1. HoAu<sub>2</sub> [No. 139]: AM05 E<sub>form</sub> -0.87 eV/atom
2. alpha-ZnMoO<sub>4</sub>, on the r2SCAN+D4 structure: r2SCAN (remark: of the electrons alone, at long wavelengths) refraction index 1.89, n<sub>max</sub> − n<sub>min</sub> 0.0617
3. KIO<sub>4</sub> [No. 88]: PBE0 total (electronic + ionic) dielectric constant 5.8; vs expt.: static permittivity 5.09 (scheelite structure, polycrystal, 298 K)
4. chalcopyrite ZnSnP<sub>2</sub>: revPBE+D3 high-frequency relative permittivity 11.6; vs expt.: electronic permittivity 8.08 (chalcopyrite, 300 K)
5. HgF [No. 139]: r2SCAN+D4 E<sub>form</sub> -1.37 eV/atom; vs expt.: formation enthalpy -1.27 eV/atom (tetragonal, 298 K)
6. rock salt LaS: HSEsol cell parameter a 5.812 Å; vs expt.: a = 5.84 Å (rock-salt)
7. C-type Y<sub>2</sub>O<sub>3</sub>: RPBE v<sub>L</sub> 6.58 km s⁻¹, transverse acoustic velocity 3.54 km s⁻¹, Debye characteristic temperature 472 K; vs expt.: longitudinal speed of sound 6.876 km/s (polycrystal, 99.99% dense, ultrasonic pulse-echo), transverse speed of sound 3.609 km/s (cubic, polycrystal, 298 K, resonance), Debye temperature 465 K (cubic, single crystal)
8. D019 YAl3 [P63/mmc]: PET-OMat (a learned potential that was trained on PBE), at its own relaxed structure and not DFT's E<sub>form</sub> -0.43 eV/atom; vs expt.: formation enthalpy -185.6 kJ/mol (Calvet calorimetry)
9. chalcopyrite AgGaSe2 [I-42d]: BLYP volume per atom 27.5 A^3/atom; vs expt.: volume 24.42 Å³/atom (diffraction)
10. Y<sub>3</sub>Fe<sub>5</sub>O<sub>12</sub> [No. 230]: r2SCAN+rVV10 m<sub>spin</sub>(Fe) 3.82 μB; vs expt.: ordered moment 3.75 μB (garnet, for Fe, octahedral (a) site, polarized neutron diffraction)
11. 1T-PtS2 [P-3m1]: vdW-DF-cx (remark: without LO-TO splitting) highest optical phonon frequency at Γ 330 cm^-1; vs expt.: PtS2 (P-3m1): highest zone-centre phonon 343 cm⁻¹ (film, Raman)
12. GdAl<sub>2</sub> [No. 227]: RPBE m<sub>spin</sub>(Gd) 7.18 μB